Computed values

PET-OMat-S (machine-learned potential) gives tungsten-site antimony (SbW) in hexagonal S₄TaW (P6̄m2) (1 out of 4) (remark: doubtful: it includes the strain energy of another functional's geometry) a substitution energy E_sub of 4.62 eV.
r²SCAN gives the (11-20) surface of KO3Br (R3m) (14.8 Å film) a γ_surf of 0.20 J/m2.
GGA-PBEsol predicts that P substituting for O (site 1 of 4) in GeSi3O8 (P2/m) (6.25% P) has a theoretical largest eigenvalue gap in the neighborhood of the Fermi level of 1.376 eV.
PW91 predicts that Fe3Co3O8 (R-3m) has a mean density of states in a window of roughly ±0.4 eV centred on EF of 0.655 states/eV per atom, a spin polarisation in the vicinity of the Fermi level of -88.97 % and a largest local spin magnetic moment μ_spin of 2.301 μB.
LAK gives tetragonal GeSiSn₂ (P4̄m2) a formation energy from the elements of 0.12 eV per atom.
r²SCAN gives cubic BaCaO₆Sn₂ (Fm3̄m) a θD from elastic constants of 555.2 K.
GGA-PBE gives In2AlGaS6 (R3) a K0 of 79 GPa.
GGA-PBE predicts that neutral silicon on the magnesium site (SiMg) in cubic Mg₄O₈SiSn (F4̄3m) (28 atoms/cell) (remark: doubtful: the cell isn't fully relaxed) has a total spin moment ms of the cell of 0.873 μB and a largest local spin magnetic moment μ_spin of 0.209 μB.
GGA-PBEsol gives a (010)-oriented surface of orthorhombic AsNbPTa (Imm2) (6.8-Å-thick slab) a work function Φ of 4.74 eV.
optB86b-vdW gives the (010) surface of TaWSi4 (Cmmm) (8.0 Å film) (remark: doubtful: it includes the strain energy of another functional's geometry) a γ_surf of 2.42 J/m2.
GGA-PBE gives a (100)-oriented surface of tetragonal AgFSeSr (P4/nmm) (6.3-Å-thick slab) an ionization potential of 3.65 eV.
Experiment gives bulk SSeZr (alloy, P-3m1) a band gap of 1.32 eV (optical absorption). GGA-PBE predicts that a two-dimensional structure of monoclinic SSeZr (C2/m) (1L) has a theoretical electronic band gap of 0.61 eV.
When undoped O3SrTi (perovskite, Pm-3m) is measured, the band gap is 3.25 eV (ellipsometry). HSE predicts that titanium-site nickel (NiTi) in monoclinic O₃SrTi (Pm) (1 out of 6) (remark: doubtful) has a theoretical largest eigenvalue gap in the neighborhood of the Fermi level of 1.853 eV.
PET-OMat-S (machine-learned potential) predicts that monoclinic Ge₂NiPd₂PtSi₂ (Pm) has a K0 of 140 GPa.
GGA-PBE predicts that the (11-20) surface of InAlSb2 (R3m) (6.7 Å film) (remark: doubtful: it includes the strain energy of another functional's geometry) has a γ_surf of 0.47 J/m2.
HSE gives the (110) surface of diamond cubic Si (Fd-3m) (13.6 Å film, hydrogen-capped) an ionization potential of 5.07 eV.
GGA-PBEsol predicts that hexagonal C₂NbTa (P6̄m2) has a unit-cell parameter a of 3.025 Å and a unit-cell edge length c of 5.712 Å.
GGA-PBEsol gives a (100)-oriented surface of tetragonal Ag₂IInN₂ (I4̄m2) (4.3-Å-thick slab) a theoretical electronic band gap of 0.00 eV.
rev-vdW-DF2 predicts that neutral niobium on the tellurium site (NbTe) (next to 3 Nb) in hexagonal NbTe₄W (P6̄m2) (24 atoms/cell) has a mean outward displacement of first-shell atoms from the defect site of -0.146 Å and a maximum displacement of a host atom from its unrelaxed position of 0.237 Å.
GGA-PBEsol predicts that a (001)-oriented surface of rock-salt SeSn (Fm3̄m) (14.9-Å-thick slab) has an average distance from each atom to its closest neighbor of 2.840 Å, a film thickness measured between the outermost atomic centers of 11.73 Å and a smallest interatomic separation of 2.798 Å.
DFT-LDA gives a two-dimensional structure of trigonal BrIPb (P3m1) (4 monolayers) (remark: doubtful) an ionization potential of 6.81 eV.
optB88-vdW gives monoclinic Ge₃Sn₄ (C2/m) (remark: doubtful: it includes the strain energy of another functional's geometry) a formation energy from the elements of 0.24 eV per atom.
GGA-PBE gives rhombohedral CaHfO₆PbZr (R3m) a formation energy from the elements of -2.90 eV per atom.
GGA-PBEsol gives a (112̄0)-oriented surface of trigonal GaN₂Sc (P3m1) (10.2-Å-thick slab) an E_vac − E_CBM of 2.24 eV.
MACE-MPA-0+D3(BJ) (machine-learned potential) predicts that a (010)-oriented surface of monoclinic AsGa₂P (Cm) (17.6-Å-thick slab) has a γ_surf of 0.86 J/m2.
GGA-PBEsol gives Nb3VN4 (P-6m2) a mean density of states in a window of roughly ±0.4 eV centred on EF of 0.289 states/eV per atom.
GGA-PBE gives a (101̄0)-oriented surface of trigonal IrTe₂ (P3̄m1) (13.6-Å-thick slab) a mean density of states in a window of roughly ±0.2 eV centred on EF of 0.606 states/eV per atom.
r²SCAN gives a (110)-oriented surface of monoclinic AsS₂Sb₂ (C2/m) (11.0-Å-thick slab) (remark: doubtful: it includes the strain energy of another functional's geometry) a γ_surf of 0.51 J/m2.
r²SCAN predicts that monoclinic Al₄As₅In₂P (Pm) has an In–neighbour distance averaged over the 4 closest atoms of 2.593 Å and an Al–neighbour distance averaged over the 4 closest atoms of 2.461 Å.
SevenNet-0 (machine-learned potential) predicts that cubic F₄InTi (P4̄3m) has a volume per atom of 24.9 Å³/atom.
GGA-PBE gives a (311)-oriented surface of bcc V (5.9-Å-thick slab) an average distance from each atom to its closest neighbor of 2.413 Å, a film thickness measured between the outermost atomic centers of 4.778 Å and a smallest interatomic separation of 2.270 Å.
Stillinger-Weber (force field) gives a (010)-oriented surface of orthorhombic CdHgTe₃Zn (Imm2) (11.4-Å-thick slab) a γ_surf of 0.56 J/m2.